CsAgTe (P63/mmc); PBEsol on HSE06 bands + SOC; electron mobility (directional average, 300 K): 444.6 cm²/Vs; electron mobility (⊥ c, 300 K): 572.3 cm²/Vs; electron mobility along the c axis at 300 K: 189.2 cm²/Vs; 300 K hole mobility μ<sub>p</sub>, avg. over crystal directions: 135.5 cm²/Vs; hole mobility in the ab plane at 300 K: 192.9 cm²/Vs; hole mobility μ<sub>h</sub> along [001] at 300 K: 20.83 cm²/Vs
InAlPAs (Pmm2); PBEsol on HSE06 bands + SOC; electron mobility (directional average, 300 K): 409.2 cm²/Vs; electron mobility (strain-plane average, 300 K): 441.1 cm²/Vs; electron mobility perpendicular to the strained plane at 300 K: 345.6 cm²/Vs; 300 K hole mobility μ<sub>p</sub>, avg. over crystal directions: 287.4 cm²/Vs; ⟨μ<sub>h</sub>⟩ in the strained plane (300 K): 399.9 cm²/Vs; hole mobility perpendicular to the strained plane at 300 K: 62.38 cm²/Vs
Al<sub>2</sub>NP (Pmc2<sub>1</sub>), ε_[010] = -3%, uniaxial; PBEsol on HSE06 bands + SOC; electron mobility (directional average, 300 K): 801.8 cm²/Vs; μ<sub>e</sub> along the stress axis at 300 K: 724.3 cm²/Vs; mean electron mobility transverse to the applied stress at 300 K: 840.6 cm²/Vs; 300 K hole mobility μ<sub>p</sub>, avg. over crystal directions: 105.8 cm²/Vs; μ<sub>h</sub> along the stress axis at 300 K: 10.18 cm²/Vs; 300 K mobility of holes averaged over directions perpendicular to the stress: 153.5 cm²/Vs
indium gallium phosphide (In<sub>2</sub>GaP<sub>3</sub>) (I-4m2), P = 4 GPa; PBEsol on HSE06 bands + SOC; electron mobility (directional average, 300 K): 2473 cm²/Vs; electron mobility (⊥ c, 300 K): 2610 cm²/Vs; electron mobility along the c axis at 300 K: 2197 cm²/Vs; 300 K hole mobility μ<sub>p</sub>, avg. over crystal directions: 307.3 cm²/Vs; hole mobility in the ab plane at 300 K: 321.0 cm²/Vs; hole mobility μ<sub>h</sub> along [001] at 300 K: 279.8 cm²/Vs
indium monoxide (I4/mmm); PBEsol on HSE06 bands + SOC; electron mobility (directional average, 300 K): 665.0 cm²/Vs; electron mobility (⊥ c, 300 K): 460.8 cm²/Vs; electron mobility along the c axis at 300 K: 1074 cm²/Vs; 300 K hole mobility μ<sub>p</sub>, avg. over crystal directions: 79.67 cm²/Vs; hole mobility in the ab plane at 300 K: 8.296 cm²/Vs; hole mobility μ<sub>h</sub> along [001] at 300 K: 222.4 cm²/Vs
GaAl2PAs2 (P3m1), +2.4% biaxial strain in the (0001) plane; PBEsol on HSE06 bands + SOC; electron mobility (directional average, 300 K): 1770 cm²/Vs; electron mobility (strain-plane average, 300 K): 2169 cm²/Vs; electron mobility perpendicular to the strained plane at 300 K: 972.7 cm²/Vs; 300 K hole mobility μ<sub>p</sub>, avg. over crystal directions: 243.5 cm²/Vs; ⟨μ<sub>h</sub>⟩ in the strained plane (300 K): 152.1 cm²/Vs; hole mobility perpendicular to the strained plane at 300 K: 426.3 cm²/Vs
SnSi5 (P3m1), +1.5% biaxial strain in the (0001) plane; PBEsol on HSE06 bands + SOC; electron mobility (directional average, 300 K): 393.0 cm²/Vs; electron mobility (strain-plane average, 300 K): 471.0 cm²/Vs; electron mobility perpendicular to the strained plane at 300 K: 236.9 cm²/Vs; 300 K hole mobility μ<sub>p</sub>, avg. over crystal directions: 1938 cm²/Vs; ⟨μ<sub>h</sub>⟩ in the strained plane (300 K): 2683 cm²/Vs; hole mobility perpendicular to the strained plane at 300 K: 448.2 cm²/Vs
indium oxide (R3m); PBEsol on HSE06 bands + SOC; electron mobility (directional average, 300 K): 255.9 cm²/Vs; electron mobility (⊥ c, 300 K): 280.0 cm²/Vs; electron mobility along the c axis at 300 K: 207.7 cm²/Vs; vs measured: In2O3 (Ia-3): electron mobility 160 cm²/(V s) (single crystal, 295 K, Hall effect), electron mobility 160 cm²/(V s) (single crystal, undoped); In2O3 (bixbyite): electron mobility 160 cm²/(V s) (single crystal, 300 K, typical single-crystal value)
AlN (Fm-3m), -0.8% uniaxial strain along [111]; PBEsol on HSE06 bands + SOC; electron mobility (directional average, 300 K): 731.7 cm²/Vs; μ<sub>e</sub> along the stress axis at 300 K: 591.9 cm²/Vs; mean electron mobility transverse to the applied stress at 300 K: 801.7 cm²/Vs; 300 K hole mobility μ<sub>p</sub>, avg. over crystal directions: 136.4 cm²/Vs; μ<sub>h</sub> along the stress axis at 300 K: 311.9 cm²/Vs; 300 K mobility of holes averaged over directions perpendicular to the stress: 48.74 cm²/Vs; vs measured: unstrained AlN (P63mc): electron mobility 426 cm²/(V s); unstrained AlN (wurtzite, P63mc): hole mobility 14 cm²/(V s) (highest value)
indium aluminum nitride (InAlN<sub>2</sub>) (R-3m); PBEsol on HSE06 bands + SOC; electron mobility (directional average, 300 K): 1128 cm²/Vs; electron mobility (⊥ c, 300 K): 1083 cm²/Vs; electron mobility along the c axis at 300 K: 1218 cm²/Vs; electron mobility (strain-plane average, 300 K): 1150 cm²/Vs; electron mobility perpendicular to the strained plane at 300 K: 1083 cm²/Vs; 300 K hole mobility μ<sub>p</sub>, avg. over crystal directions: 74.88 cm²/Vs
beryllium zinc sulfide (BeZnS<sub>2</sub>) (R3m), biaxially strained by +0.8% in the (0001) plane; PBEsol on HSE06 bands + SOC; electron mobility (directional average, 300 K): 152.1 cm²/Vs; electron mobility (strain-plane average, 300 K): 144.6 cm²/Vs; electron mobility perpendicular to the strained plane at 300 K: 167.2 cm²/Vs; 300 K hole mobility μ<sub>p</sub>, avg. over crystal directions: 61.12 cm²/Vs; ⟨μ<sub>h</sub>⟩ in the strained plane (300 K): 76.31 cm²/Vs; hole mobility perpendicular to the strained plane at 300 K: 30.76 cm²/Vs
wurtzite zinc sulfide, ε_[11-20] = +2.4%, uniaxial; PBEsol on HSE06 bands + SOC; electron mobility (directional average, 300 K): 419.2 cm²/Vs; μ<sub>e</sub> along the stress axis at 300 K: 421.7 cm²/Vs; mean electron mobility transverse to the applied stress at 300 K: 418.0 cm²/Vs; 300 K hole mobility μ<sub>p</sub>, avg. over crystal directions: 49.04 cm²/Vs; μ<sub>h</sub> along the stress axis at 300 K: 30.90 cm²/Vs; 300 K mobility of holes averaged over directions perpendicular to the stress: 58.11 cm²/Vs; vs measured: unstrained ZnS (phase not stated): electron mobility 0.0165 m²/(V s) (300 K, pure), hole mobility 10 cm²/(V s) (300 K, high-purity)